Calculated properties

crystal; symmetry; case; method; result; expt.
lutetium tungstate; R-3c; -; DFT-r2SCAN; "self-trapping energy E_ST for electrons 0.79 eV; electron polaron level below the CBM 2.19 eV; depth of the self-trapped electron level on W 2.19 eV"; -
Sc₄Al₈H; Amm2; -; DFT-r2SCAN; heat of formation -0.47 eV/atom; -
bismuth phosphate; I4₁/amd; -; DD-r²SCANH with spin-orbit coupling; theoretical band gap 5.98 eV; BiPO4 (P21/c): band gap 4.49 eV (powder, diffuse reflectance)
ThTeBr2; Cmc21; -; r²SCAN+rVV10; atomic volume 32.5 Å^3/atom; -
LaHCl; R-3m; -; r²SCAN+rVV10; "theoretical density 4.37 g cm⁻³; signed distance to the hull of all other phases (positive above) -28 meV per atom; cohesive energy E_c 4.31 eV/atom; DOS at the Fermi level 0.15 per eV per atom"; -
2.4 nm HfO₂ film on 0.7 nm SiO₂ with a top electrode of HfN and 3 N in the oxygen atomic layer; -; -; DFT-PBE; work of separation W_sep 7.95 J m⁻²; -
MoS2: monolayer MoS2 with 2 C and 2 H added, and 2 S removed, structure 7280d9; -; -; PBEsol; energy relative to the starting structure 0.51 eV; -
AcPt₂Ge; Cmcm; -; DFT-r2SCAN; atomic volume 21.9 Å^3/atom; -
Rb₂Si₃B₂O₁₀; Cc; -; DFT-HSE06; theoretical band gap 6.71 eV; -
K2SrHgF6; P21/c; -; DFT-r2SCAN; atomic volume 18.0 Å^3/atom; -
OsBe₂H₆; Fm-3m; -; DFT-HSE06; theoretical band gap 3.36 eV; -
NaPa₉; C2/m; (001) surface; DFT-r2SCAN; E_vac − E_F 3.07 eV; -
Y₂RhPt; Fm-3m; (211) surface; DFT-r2SCAN; E_vac − E_F 3.15 eV; -
Cu₂ScGeS₄; Cm; -; DFT-r2SCAN; atomic volume 18.1 Å^3/atom; -
Th₃O₄Se₂; I4/mmm; -; r²SCAN+rVV10; theoretical band gap 1.57 eV; -
KIrTe₂; R-3m; -; r²SCAN+rVV10; heat of formation -0.62 eV/atom; -
1T-NbS2; P-3m1; -; DFT-PBE; heat of formation -1.03 eV/atom; NbS2 (phase not stated): formation enthalpy -356 kJ/mol (298.15 K)
LaTcSi; P213; -; DFT-r2SCAN; heat of formation -0.34 eV/atom; -
H|Ge3|Cl at −1.5% strain with 8×10¹² holes per cm²; -; -; LDA (rigid bands); Stark-induced change in the band gap -45 meV; -
TlBO3; P6322; (10-12) surface; HSE06, with the vacuum from r²SCAN+rVV10; "HSE06 ionization potential of the most stable surface 7.47 eV; electron affinity χ calculated with HSE06 5.46 eV"; -
brucite magnesium hydroxide; -; -; DFT-r2SCAN; atomic volume 8.0 Å^3/atom; volume 8.15 Å³/atom (diffraction)
RaAu₂; P6/mmm; -; DFT-PBE; net spin moment 0.00 Bohr magnetons per atom; -
CeZrRe4; P63mc; -; DFT-PBE; heat of formation -0.14 eV/atom; -
PaON; P4/nmm; -; DD-r²SCANH with spin-orbit coupling; lowest direct band-to-band transition energy minus band gap in DD-r2SCANH 0.19 eV; -